DFT results

Crystal & Space group & System & Functional & Cell volume per atom [Å3/atom] & observed \\
\hline
Zr3C2 & P-3m1 & - & r²SCAN & 16 & - \\
ZrHfSe2Te2 & P-3m1 & (0001) plane strained biaxially by +1% & r2SCAN+D3(BJ) & 28 & - \\
IrAuO2 & P63/mmc & - & GGA-PBEsol & 13 & - \\
Sn & I4/mmm & - & GGA-PBEsol & 37 & Sn (I41/amd): volume 27.06 Å³/atom (298 K, diffraction) \\
AlHfS & P4/nmm & - & r²SCAN & 18 & - \\
Sn3PbGe2Si2 & C2 & - & GGA-PBEsol & 28 & - \\
LaMg2Ca & Immm & - & r²SCAN & 31 & - \\
brownmillerite In2Sr2O5 & Ima2 & (100) plane strained biaxially by +2.4% & r²SCAN & 16 & unstrained In2Sr2O5 (Ima2): volume 15.46 Å³/atom (diffraction) \\